{"compound": "CuMgAg2Sc4", "space_group": "Amm2", "system": "(1,1) superlattice", "method": "MACE-MPA-0 (machine-learned potential)", "bulk modulus [GPa]": 64}
{"compound": "Ba3PtAu8", "space_group": "R-3m", "method": "PET-OMat-S (machine-learned potential)", "bulk modulus [GPa]": 73}
{"compound": "Na2K2PoTe", "space_group": "P4/nmm", "system": "(2,2) superlattice", "method": "PBEsol", "bulk modulus [GPa]": 17}
{"compound": "In4AuAg", "space_group": "P-6m2", "system": "(1,1) superlattice", "method": "PET-OMAD-S (machine-learned potential)", "bulk modulus [GPa]": 57}
{"compound": "rock-salt InP", "space_group": "Fm-3m", "method": "GFN1-xTB (tight binding)", "bulk modulus [GPa]": 100, "observed": "bulk modulus 130 GPa (6-coordinate, high-pressure phase)"}
{"compound": "FeCo2Ir2ZnGa2", "space_group": "P4/mmm", "system": "2 + 2 superlattice", "method": "PBEsol", "bulk modulus [GPa]": 227}
{"compound": "AlCoRhMn", "space_group": "F-43m", "method": "LDA", "bulk modulus [GPa]": 230}
{"compound": "Pt2Ni3Co3", "space_group": "Pmmn", "system": "(2,2) superlattice", "method": "MACE-MPA-0 (machine-learned potential)", "bulk modulus [GPa]": 220}
{"compound": "PtNiMo2", "space_group": "Pmm2", "system": "(1,1) superlattice", "method": "PBEsol", "bulk modulus [GPa]": 284}
{"compound": "In2Al2PNSb2", "space_group": "Pmm2", "system": "1 + 1 superlattice", "method": "PET-OMat-S (machine-learned potential)", "bulk modulus [GPa]": 60}
{"compound": "PtNiTi4", "space_group": "P4/nmm", "system": "(2,2) superlattice", "method": "PBEsol", "bulk modulus [GPa]": 164}
{"compound": "AgRh2", "space_group": "P-3m1", "method": "MACE-MPA-0 (machine-learned potential)", "bulk modulus [GPa]": 168}
{"compound": "Co8FeAg", "space_group": "P2/c", "system": "2 + 2 superlattice", "method": "MACE-MPA-0 (machine-learned potential)", "bulk modulus [GPa]": 170}
{"compound": "USi2", "space_group": "I41/amd", "method": "PBEsol", "bulk modulus [GPa]": 151}
{"compound": "RhIrSi2", "space_group": "Pmn21", "system": "(2,2) superlattice", "method": "PET-OMat-S (machine-learned potential)", "bulk modulus [GPa]": 201}
{"compound": "wurtzite GaP", "space_group": "P63mc", "method": "PBEsol", "bulk modulus [GPa]": 85, "observed": "GaP (F-43m): bulk modulus 88.7 GPa"}
{"compound": "Cs2AuCuTeSe", "space_group": "C2/m", "system": "2 + 2 superlattice", "method": "PET-OMat-S+D3(BJ) (machine-learned potential)", "bulk modulus [GPa]": 15}
{"compound": "RhZnTi4", "space_group": "P4/mmm", "system": "(1,1) superlattice", "method": "PET-MAD-S 1.6 (machine-learned potential)", "bulk modulus [GPa]": 123}
{"compound": "Y2SeSF2", "space_group": "P2/c", "system": "(2,2) superlattice", "method": "PET-MAD-S 1.6 (machine-learned potential)", "bulk modulus [GPa]": 69}
{"compound": "RhLiZnGa", "space_group": "P-1", "system": "2 + 2 superlattice", "method": "PET-OMAD-S (machine-learned potential)", "bulk modulus [GPa]": 100}
{"compound": "InCuSeS", "space_group": "Pmm2", "system": "(3,3) superlattice", "method": "r2SCAN", "bulk modulus [GPa]": 67}
{"compound": "Al2AsP", "space_group": "P-6m2", "system": "(3,3) superlattice", "method": "PET-MAD-S 1.6 (machine-learned potential)", "bulk modulus [GPa]": 96}
{"compound": "Sc2ZrO", "space_group": "P63/mmc", "method": "SevenNet-l3i5 (machine-learned potential)", "remark": "doubtful: it relaxed to a cell whose proportions differ from the given one's by over 8%", "bulk modulus [GPa]": 95}
{"compound": "Ni6VTa", "space_group": "P21/m", "system": "(2,2) superlattice", "method": "PET-OMat-S (machine-learned potential)", "bulk modulus [GPa]": 214}
{"compound": "Au5Ag5Pt2", "space_group": "Pmma", "system": "(2,2) superlattice", "method": "PET-MAD-S 1.6 (machine-learned potential)", "bulk modulus [GPa]": 117}
{"compound": "Ta2YLaO8", "space_group": "P2/c", "system": "(2,2) superlattice", "method": "SevenNet-0 (machine-learned potential)", "bulk modulus [GPa]": 120}
{"compound": "Sn2Au5Cu5", "space_group": "P21", "system": "(2,2) superlattice", "method": "SevenNet-0 (machine-learned potential)", "bulk modulus [GPa]": 111}
{"compound": "Ir2TeSeF2", "space_group": "P3m1", "system": "(1,1) superlattice", "method": "PET-MAD-S 1.6+D3(BJ) (machine-learned potential)", "bulk modulus [GPa]": 56}
{"compound": "TaHfSi", "space_group": "Pnma", "method": "PET-OMat-S (machine-learned potential)", "bulk modulus [GPa]": 169}
{"compound": "CrFeIr6", "space_group": "P4/mmm", "system": "1 + 1 superlattice", "method": "SevenNet-0 (machine-learned potential)", "bulk modulus [GPa]": 323}
{"compound": "TiTaSi2", "space_group": "P21/m", "system": "(4,4) superlattice", "method": "MACE-MPA-0 (machine-learned potential)", "bulk modulus [GPa]": 170}
{"compound": "Zr3Hf3CN", "space_group": "P3", "system": "(1,1) superlattice", "method": "PET-OMAD-S (machine-learned potential)", "bulk modulus [GPa]": 127}